Benchmark for EuPd2Al3 (P6/mmm)

Lattice constant a
- experiment: 9.46 Å (diffraction)
- calculated, PBE+U: 9.566 Å

Lattice constant c
- experiment: 4.275 Å (diffraction)
- calculated, PBE+U: 4.283 Å

Volume
- experiment: 18.41 Å³/atom (diffraction)
- calculated, DFT (r2SCAN): 18.28 Å³/atom
- calculated, PBE+U: 18.86 Å³/atom